Calculated properties

| compound | space group | case | measured | theory | remark | result |
|---|---|---|---|---|---|---|
| Al2Ge2O7 | No. 2 | - | - | r2SCAN | - | heat of formation -2.5 eV atom⁻¹ |
| K12WO6 | No. 148 | - | - | r2SCAN | - | ΔR between polarizations at 633 nm 10 points; average interband ε2 from 800 to 2500 nm 6.9; mean absorption cross section per unit volume of a small sphere in water at wavelengths from 700 to 1350 nm 45.3 μm² per μm³; mean absorption cross section per unit volume of a small sphere in water at wavelengths from 400 to 700 nm 13.4 μm² per μm³ |
| IrPO4 | Imma | - | - | r2SCAN | - | bulk modulus K 129 GPa |
| ZrN | No. 166 | spin-orbit: if heavy | ZrN (Fm-3m): electron–phonon coupling constant = 0.627 (by McMillan's formula from the critical temperature) | linear response in r2SCAN | - | total EPC strength 0.64 |
| (010)-oriented TaFe2Ru9Ga2Al4 surface | No. 2 | - | - | r2SCAN | - | work function Φ 4.3 eV |
| OsIrAl2 | No. 225 | - | - | r2SCAN | - | computed band gap Eg 0.0 eV |
| CaSc2Se3 | P-3m1 | - | - | r2SCAN | - | bulk modulus K 73 GPa |
| Zn2SeS | No. 160 | - | - | r2SCAN+rVV10 | - | volume 21 Å³/atom |
| (100)-oriented La6Mg23Bi surface | No. 225 | alternative slab cut | - | r2SCAN | - | surface energy per unit area 0.9 J/m2 |
| Ba4SrO4 | No. 87 | - | - | r2SCAN | the magnetic order is undecided | magnetic moment 0.1 Bohr magnetons per atom |
| TiV2Cl6 | P-31m | temperature: 300, grain: 20 | - | r2SCAN+U+rVV10 | - | four-phonon contribution to the total scattering rate of heat-carrying phonons at 300 K (BTE, r2SCAN+U) 8.2 %; thermal-conductivity-weighted median phonon mean free path Λ50 at 300 K (Boltzmann transport, r2SCAN with Hubbard U) 36.0 nm |
| HfZrC2 | R-3m | - | - | r2SCAN | - | modulus of elasticity in shear 183 GPa; modulus of elasticity in tension 437 GPa |
| V2Mo2O11 | R-3m | - | - | r2SCAN+U | - | electronic contribution to the dielectric constant 6.55; frequency of the lowest-lying optical mode -318 1/cm; highest zone-centre phonon wavenumber with the longitudinal-optical (LO) correction 1073 1/cm; largest principal refractive index 2.66; largest principal Born effective charge of Mo 13.22 e |
| TaBeB | P63/mmc | - | - | r2SCAN | - | modulus of elasticity in shear 240 GPa; modulus of elasticity in tension 547 GPa |
| CdB4N4 | P-6m2 | - | - | r2SCAN+rVV10, for the best-conducting or the mean polarisation | - | photon energy at which the interband ε2 reaches 1 for the best-conducting or the mean polarization 1.21 eV; energy of the lowest-lying plasmon mode for the most conducting or the mean polarization 1.14 eV |
| BiHgSbS4 | No. 12 | - | - | DD-r2SCANH with spin-orbit coupling | - | DD-r²SCANH Eg(min. direct) − Eg(fundamental) 0.00 eV |